Ga3AlPAs3 in Pmm2, +1.5% biaxial strain in the (001) plane by DD-r²SCANH => calculated bandgap 1.8 eV
Li3TaO4 (trilithium tantalate) in C2/m, biaxially strained by +1% in the (001) plane by HSE06+BSE => binding energy of the lowest Q = 0 exciton 1.080 eV, refractive index at 589 nm including excitonic effects 2.066
YScAg4 in C2/m by HSE06 hybrid DFT => B0 82 GPa
Ta-Nb-Ru compound Ta2NbRu in P4/mmm by r2SCAN meta-GGA => unit-cell edge length a 4.557 Å, c-axis length 3.205 Å, mass per unit volume 13.87 g/cm³, average nearest-neighbour interatomic distance 2.786 Å, average nearest-neighbor distance around Ta (CN = 8) 2.786 Å
BiSCl (bismuth thiochloride) in P3m1 by r²SCAN+D3(BJ) => volume per atom 28 Å3/atom [experiment: BiSCl (Pnma): volume 25.79 Å³/atom (diffraction)]
ordered Cd0.25Hg0.75S0.25Se0.25Te0.5 in Cm by r2SCAN meta-GGA => mass per unit volume 7.147 g/cm³, average nearest-neighbour interatomic distance 2.658 Å, unit-cell edge length a 8.937 Å, lattice parameter b 8.932 Å, c-axis length 6.290 Å, conventional-cell β 90.14 °
cadmium hafnium tin oxide Cd2HfSnO6 in R3, biaxially strained by -3% in the (0001) plane by DFT (PBEsol) => low-frequency dielectric constant 18
SnNiSb in F-43m by HSE06 hybrid DFT => electronic DOS in a window of about ±0.2 eV centered on the Fermi energy 0.522 states/eV per atom, Fermi-surface average of vF 7.881 10⁵ m/s
ilmenite-type calcium metastannate, ε = -3% along [11-20], all other strain components zero by MACE-MPA-0 (machine-learned potential) (remark: without LO-TO splitting) => maximum zone-center phonon frequency (no LO-TO splitting) 605 cm-1
platinum sulfide Pt3S8 in R-3 by HSE06 hybrid DFT => electronic DOS in a window of about ±0.4 eV centered on the Fermi energy 0.324 states/eV per atom
TiTaIn2 in P4/mmm by MACE-MPA-0 (machine-learned potential) => stiffness matrix element C44 85.18 GPa, Hill-averaged Poisson ratio 0.317, longitudinal wave velocity of the polycrystalline aggregate 4.463 km/s, transverse elastic wave velocity in the polycrystal 2.313 km/s, θD^el 287.9 K
Sc-Ag-Cd compound ScAgCd2 in Fm-3m, biaxially strained by +1.6% in the (111) plane by rSCAN => electronic DOS in a window of about ±0.2 eV centered on the Fermi energy 0.444 states/eV per atom, Fermi-surface average of vF 5.955 10⁵ m/s
platinum palladium silicide PtPdSi in F-43m by HSE06 hybrid DFT => formation enthalpy -0.8 eV per atom
LaPtSn in P-6m2, -3.6% biaxial strain in the (11-20) plane by HSE06 hybrid DFT (remark: doubtful) => strain-induced change in total energy 21.36 meV/atom
zinc lead oxide Zn2PbO4 in Cmmm by DFT (PBEsol) => calculated bandgap 0.0 eV
tungsten titanium niobium carbide WTiNb2C4 in Pmm2, with the lattice vectors of WTiMo2C4 by MS2 => electronic DOS in a window of about ±0.2 eV centered on the Fermi energy 0.520 states/eV per atom
AuInSn in F-43m by PET-OMAD-S (machine-learned potential) => formation enthalpy -0.2 eV per atom
Zn-Pt-In compound ZnPt2In in Pmm2, biaxially strained by -0.5% in the (010) plane by r2SCAN meta-GGA => lowest zone-center optical phonon frequency (negative if imaginary) 38.35 cm-1
YOH in R-3m by HSE06 hybrid DFT => calculated smallest direct gap 4.951 eV
Sc-Y-In-Ga compound ScYInGa in P4mm by r2SCAN meta-GGA => electronic DOS in a window of about ±0.2 eV centered on the Fermi energy 0.503 states/eV per atom, Fermi-surface average of vF 4.177 10⁵ m/s, isotropically averaged Drude plasma energy 3.851 eV, intraband plasma frequency ωp (E ∥ ab) 3.915 eV, unscreened plasma frequency along c 3.719 eV, direction-averaged ρλ 18.31 10⁻¹⁶ Ω m²
ZrFe3Co2 in Imm2 by DFT (PBEsol) => Hill-averaged Poisson ratio 0.307, longitudinal wave velocity of the polycrystalline aggregate 5.907 km/s, transverse elastic wave velocity in the polycrystal 3.119 km/s, θD^el 447.8 K
calcium tantalum oxide Ca4Ta2O9 in P63/m by HSE06 hybrid DFT => lowest zone-center optical phonon frequency (negative if imaginary) -79.92 cm-1
LiMg2GaS4 in I-42m by DFT (PBEsol) => calculated bandgap 3.1 eV
magnesium thallium indium chloride MgTlInCl4 in Cm by DFT (PBEsol) => ε∞ (isotropic average) 4.294, orientationally averaged refractive index in the long-wavelength limit 2.072
ordered Al0.75In0.25P0.5As0.25Sb0.25 in P1 by PBEsol+D3 => harmonic mean of the directional hole effective masses 0.231 m_0
CuPN2 in I-42d by DFT-LDA => volume per atom 9 Å3/atom
Ni-Pt compound NiPt2 in I4/mmm by BEEF-vdW => total magnetic moment per atom 0.5 μB/atom
ZrTiTe4 in C2/m, at 3 GPa by r²SCAN+D3(BJ) => unit-cell edge length a 14.35 Å, lattice parameter b 3.798 Å, c-axis length 6.612 Å, mass per unit volume 6.729 g/cm³, average nearest-neighbour interatomic distance 2.779 Å, shortest center-to-vertex distance in the Ti coordination polyhedron 2.766 Å
Ag2GaBO4 in I-4, +1.5% biaxial strain in the (001) plane, other dimensions held by MACE-MPA-0+D3(BJ) (machine-learned potential) (remark: without LO-TO splitting) => maximum zone-center phonon frequency (no LO-TO splitting) 814 cm-1
Ge4SnSi2C in Pm by MS-B86bl (remark: doubtful: it includes the strain energy of another functional's geometry) => formation enthalpy 0.4 eV per atom
magnesium vanadium telluride MgV2Te4 in C2/m by rev-vdW-DF2 => max. atomic spin moment ms 1.983 Bohr magnetons
ordered Mg0.2Zn0.8S0.4Se0.6 in R3m by r²SCAN+D4 => calculated smallest direct gap 2.073 eV